{"formula": "TiTaMo₂", "sg": "#44", "case": "(100)-plane biaxial strain: +3%", "xc": "PBEsol", "longest Mo bond length in the first coordination shell [Å]": 2.807, "relative change in the (100) interplanar spacing [%]": -2.233}
{"formula": "fluorite-type VH₂", "xc": "PET-OMat-S (machine-learned potential)", "ω_max(Γ) of the simulation cell [cm^-1]": 1367}
{"formula": "In2Al8P5Sb5", "sg": "Cm", "xc": "HSE06@PBE", "calculated smallest direct gap [eV]": 1.105}
{"formula": "CdI2-type MgI₂", "sg": "#164", "case": "(0001)-plane biaxial strain: +1%", "xc": "PBE+D3(BJ)", "hole conductivity effective mass (directional harmonic mean) [mₑ]": 0.605, "energy relative to the unstrained structure [meV/atom]": 1.167, "mean biaxial stress (tension positive) [GPa]": 0.571}
{"formula": "Ti₃PdSi₄", "sg": "#6", "case": "(001)-plane biaxial strain: +1%", "xc": "PBEsol", "V/N [Å3/atom]": 14.6}
{"formula": "NaBiF₆", "sg": "#225", "case": "in the unit cell of NaSbF₆", "xc": "GLLB-SC", "remark": "doubtful: the pseudopotential, basis or grid may have caused an error", "conduction-band effective mass [mₑ]": 2.72}
{"formula": "Cs₂RbI₃", "sg": "#139", "xc": "PBEsol", "conduction-band effective mass [mₑ]": 0.33}
{"formula": "Li3PO4", "sg": "Pmn21", "case": "on the lattice of Li3VO4", "xc": "BLYP", "calculated energy band gap [eV]": 5.16, "measured": "unstrained Li3PO4 (Pnma): optical gap 8.37 eV (single crystal, 78 K, optical absorption edge at K = 100 cm-1)"}
{"formula": "PtPd₄", "sg": "#166", "case": "uniaxially strained by +1% along [0001]", "xc": "PBEsol", "average transverse strain [%]": -0.318}
{"formula": "ordered In₀.₇₅Al₀.₂₅N", "sg": "#6", "case": "uniaxially strained by -1.5% along [010]", "xc": "PBE", "longest In bond length in the first coordination shell [Å]": 2.240, "average transverse strain [%]": 0.409}
{"formula": "MgCl₂", "sg": "#136", "xc": "PW91", "V/N [Å3/atom]": 22.9, "measured": "MgCl2 (P-3m1): volume 22.68 Å³/atom (diffraction)"}
{"formula": "Ge", "sg": "Ia-3", "xc": "LDA", "mean density of states in a window of roughly ±0.2 eV centred on EF [states/eV per atom]": 0.183, "ΔE relative to P63/mmc [meV/atom]": 104.8}
{"formula": "1T-TiTe₂", "sg": "#164", "case": "at a pressure of 2 GPa", "xc": "PBE+D3(BJ)", "V/N [Å3/atom]": 24.1, "measured": "TiTe2 (P-3m1) at ambient pressure: volume 26.76 Å³/atom (diffraction)"}
{"formula": "TaV₂WO₈", "sg": "#35", "xc": "PBEsol", "remark": "not the ground state", "mean density of states in a window of roughly ±0.4 eV centred on EF [states/eV per atom]": 0.387, "spin polarization near EF [%]": 21.19}
{"formula": "ordered Hf₀.₂₅Zr₀.₇₅O₂", "sg": "#47", "xc": "PBE0", "calculated energy band gap [eV]": 5.75}
{"formula": "PbTiO₃", "sg": "#99", "xc": "LDA", "min. optical phonon freq. at Γ (imag. as negative) [cm^-1]": 73.37, "orientationally averaged electronic relative permittivity εr,∞": 7.619, "n_avg (long-wavelength limit, mean over directions)": 2.760, "measured": "electronic permittivity 6.25, refractive index 2.75 (tetragonal, at 589 nm)"}
{"formula": "H₂ZnO₂", "case": "isolated sheet, under an in-plane biaxial strain of +2%", "xc": "r2SCAN", "conduction band minimum below the vacuum level [eV]": 1.19}
{"formula": "MnFeNi", "sg": "#107", "xc": "revTPSS", "remark": "doubtful: the cells may be in different spin or electronic states, so their differences needn't come from the stated change", "magnetization M [Bohr magnetons per atom]": 0.16}
{"formula": "Tl2Te5", "sg": "I4/m", "xc": "PBE", "V/N [Å3/atom]": 37.6}
{"formula": "ordered In₀.₅Al₀.₅P₀.₅As₀.₅", "sg": "#25", "case": "(001)-plane biaxial strain: +1.2%", "xc": "PBE", "longest P bond length in the first coordination shell [Å]": 2.588, "relative change in the (001) interplanar spacing [%]": -1.241}
{"formula": "CoPt₂Ni₉", "sg": "#65", "xc": "PET-OMat-S (machine-learned potential)", "bulk modulus [GPa]": 203}
{"formula": "Rb2AgTiF6", "sg": "Fm-3m", "xc": "HSE06", "magnetization M [Bohr magnetons per atom]": 0.10}
{"formula": "Th₂Ge", "sg": "#140", "xc": "PBEsol", "min. optical phonon freq. at Γ (imag. as negative) [cm^-1]": 53.03}
{"formula": "ordered K₀.₇₅Na₀.₂₅Ag₂", "sg": "#156", "xc": "PET-OMat-S (machine-learned potential)", "remark": "without LO-TO splitting", "maximum zone-center phonon frequency (no LO-TO splitting) [cm^-1]": 152}
{"formula": "SiGe₂N₄", "sg": "#11", "xc": "PET-OMat-S (machine-learned potential)", "V/N [Å3/atom]": 12.0}
{"formula": "PdCo3", "sg": "R-3m", "xc": "MACE-MPA-0 (machine-learned potential)", "min. optical phonon freq. at Γ (imag. as negative) [cm^-1]": 88.99}
{"formula": "ordered WS₁.₅Se₀.₅", "sg": "#31", "xc": "HSE06@PBE", "calculated energy band gap [eV]": 1.43}
{"formula": "AgAl", "sg": "R-3m", "xc": "EAM (force field)", "remark": "doubtful: it relaxed to a cell whose proportions differ from the given one's by over 8%", "V/N [Å3/atom]": 16.6}
{"formula": "hexagonal MnTe", "case": "(0001) biaxial strain, ε∥ = -3%, ε⊥ = 0", "xc": "PBE", "mean nearest-neighbour distance [Å]": 2.793, "d_min(Mn–first shell) [Å]": 2.793, "longest Mn bond length in the first coordination shell [Å]": 3.202}
{"formula": "ABW-type CsAlSiO₄", "xc": "SevenNet-l3i5 (machine-learned potential)", "V/N [Å3/atom]": 17.0, "measured": "volume 16.22 Å³/atom (diffraction)"}
{"formula": "vacancy-ordered double perovskite Cs₂PtCl₆", "case": "uniaxially strained by +1% along [111]", "xc": "PBEsol", "conduction-band effective mass [mₑ]": 0.84}
{"formula": "NaMnO₂", "sg": "#2", "xc": "PBEsol", "V/N [Å3/atom]": 10.7, "measured": "NaMnO2 (C2/m): volume 10.70 Å³/atom (diffraction)"}